GGA-PBEsol run on MnFe₃B₄ (#25) finished: formation energy = -0.48 eV per atom
GGA-PBEsol run on Cu2Sb-type MnAlGe (#129), +1% uniaxial strain along [100], other dimensions held finished: density of states within about 0.2 eV of the Fermi energy = 0.577 states/eV per atom, near-E_F spin polarization = -46.64 %, max. atomic spin moment m_s = 1.801 μB, E(ε) − E(0) = 0.859 meV per atom, uniaxial stress (tension positive) = 1.877 GPa [measured: unstrained MnAlGe (P4/nmm): ordered moment = 1.4 μB (powder, for Mn, neutron diffraction)]
PBE0 run on BaPtS₃ (#194) finished: computed band gap = 2.27 eV
SevenNet-l3i5+D3(BJ) (machine-learned potential) run on Sr₄Zr₃O₁₀ (#139), +3% uniaxial strain along [100] finished: E(ε) − E(0) = 10.24 meV per atom, uniaxial stress (tension positive) = 6.996 GPa
SOGGA run on Ti2WGe2 (P4/mbm) finished: formation energy = -0.59 eV per atom
MACE-MPA-0 (machine-learned potential) run on Cs2PtTe2 (Immm) (remark: without LO-TO splitting) finished: highest phonon wavenumber at q = 0 (without LO–TO splitting) = 172 cm⁻¹
HSE run on SrSnO₃ (#74), +2% biaxial strain in the (100) plane, other dimensions held finished: avg. NN distance r_NN = 2.176 Å, shortest bond length from O to its first coordination sphere = 2.074 Å, longest O–neighbour distance in the first coordination sphere = 2.095 Å
HSE run on Ni₂CuAl₃ (#156) finished: formation energy = -0.23 eV per atom